DFT results

compound & symmetry & experiment & theory & remark & calculated energy gap [eV] \\
\hline
Cs2BaCl4 & I-42d, #122 & - & HSE06 & - & 6.5 \\
CrAt3 & R-3, #148 & - & HSE06+D3 & - & 1.0 \\
YAc3Te6 & P21/m, #11 & - & HSE06 & - & 0.8 \\
TlCu3S2 & C2/m, #12 & - & HSE06 & - & 1.1 \\
ordered CsSr0.5Ca0.5Br3 & Fm-3m, #225 & - & DD-r²SCANH with spin-orbit coupling & - & 7.2 \\
KH4F5 & C2221, #20 & - & r²SCAN+rVV10 & - & 8.4 \\
LiCuF4 & Cmc21, #36 & - & r²SCAN & - & 1.6 \\
C15 ZrMo2 & Fd-3m, #227 & band gap = 0 eV (Laves, a metal, no gap) & PBE & - & 0.0 \\
NOCl & Cm & - & HSE06+D3 & - & 3.2 \\
KCrO2F3 & Pmm2, #25 & - & HSE06 & - & 2.8 \\
Ta2Ni3Si Laves phase & - & - & r²SCAN & - & 0.0 \\
AcTeF & P4/nmm, #129 & - & HSE06 & - & 1.9 \\
lutetium oxide hydroxide & Pnma, #62 & - & HSE06 & - & 5.5 \\
NaLiTe & F-43m, #216 & - & HSE06 & - & 3.1 \\
β-Cu2HgI4 & I-42m & Cu2HgI4 (I-42m): band gap = 1.96 eV (film, optical measurement) & HSEsol & - & 1.9 \\
LiCuGa2Se4 & Pc, #7 & - & HSE06 & - & 2.2 \\
YCoBH & P4/nmm, #129 & - & PBE & - & 0.0 \\
TlVF6 & R-3m, #166 & - & HSE06 & - & 2.8 \\
Hf3Pt3Sb4 & I-43d & - & HSE06 & - & 1.2 \\
ordered ThSe1.5S0.5 & P21/m, #11 & - & HSE06 & - & 1.2 \\
ErZnF5 & P21/m & - & HSE06 & 4f levels left out & 7.2 \\
TaMoB2 & Amm2 & - & r²SCAN & - & 0.0 \\
arsenious oxide & P-421c, #114 & As2O3 (phase not stated): band gap = 4.0 eV (approximate value) & PBE & - & 3.5 \\
Na2LiVO4 & Pc, #7 & - & HSE06 & - & 5.7 \\
ScGaTe3 & P3m1, #156 & - & HSE06 & - & 0.8 \\
CsCu3I4 & P2 & - & r²SCAN+rVV10 & - & 2.3 \\
Rb3Ag3Sb2 & R-3m, #166 & - & r²SCAN & - & 1.5 \\
LaHSe & P63/mmc & - & HSEsol & - & 2.8 \\
tribarium silicate & I4/mcm, #140 & - & GW (G0W0@r²SCAN) & - & 5.7 \\
cadmium metaborate & P21/c, #14 & - & r²SCAN & - & 4.0 \\
calcium titanosilicate & C2/c, #15 & - & PBE & - & 3.0 \\
RaMn2Bi2 & I4/mmm, #139 & - & r²SCAN+rVV10 & - & 0.5 \\